Computed values

We ran HSE06 on RuAsP (Pmn21) (-1.5% uniaxial strain along [001]) and found that its theoretical band-gap energy is 1.05 eV. Measurements on unstrained RuAsP (phase not stated) find a band gap of 0.8 eV.
We ran PBE0@PBE on orthorhombic CsTlP2S6 (Imm2) (biaxially strained by +2.4% in the (100) plane) and found that its theoretical band-gap energy is 3.56 eV.
We ran HSE06@PBE on monoclinic GaAl2BP4 (Pm) (biaxially strained by -1% in the (001) plane) and found that its theoretical band-gap energy is 1.66 eV.
When rhombohedral ordered Ge2.5Si0.5N4 (R-3m) (biaxially strained by -2% in the (10-10) plane) is calculated with HSE06@PBE, the theoretical band-gap energy is 3.42 eV.
When PbSi5C6 (Cm) is calculated with PBEsol, the theoretical band-gap energy is 0.56 eV.
When rhombohedral CsLiTaNbO6 (R3m) is calculated with HSE06@PBE, the theoretical band-gap energy is 4.41 eV.
We ran GW (G0W0@PBE) on RbMgF3 (Pm-3m) (on the lattice of CsMgF3) and found that its theoretical band-gap energy is 10.15 eV.
When tetragonal WSe3 (P4/mbm) is calculated with RPBE, the theoretical band-gap energy is 0.26 eV.
When monoclinic ordered Ga1.5Al0.5O3 (Cm) (-1% uniaxial strain parallel to [010]) is calculated with HSE06@PBE, the theoretical band-gap energy is 4.57 eV. Experiment gives Ga1.5Al0.5O3 (alloy, monoclinic beta, C2/m) a band gap of 5.15 eV (film, XPS energy loss onset).
When hexagonal TaP (P63/mmc) is calculated with PBE, the theoretical band-gap energy is 0.00 eV. Experimentally, TaP (I41md) has a band gap of 0 eV (metallic, no gap).
When β-Sn3N4 (initial space group P63/m) is calculated with HSEsol, the theoretical band-gap energy is 1.30 eV. When Sn3N4 (γ, spinel, Fd-3m) is measured, the band gap is 1.6 eV (direct, approximate).
We ran GW (G0W0@PBE) on cubic AlN (F-43m) (-0.75% uniaxial strain parallel to [111]) and found that its theoretical band-gap energy is 4.67 eV. As measured, unstrained AlN (zinc blende, F-43m) has a band gap of 5.34 eV (indirect).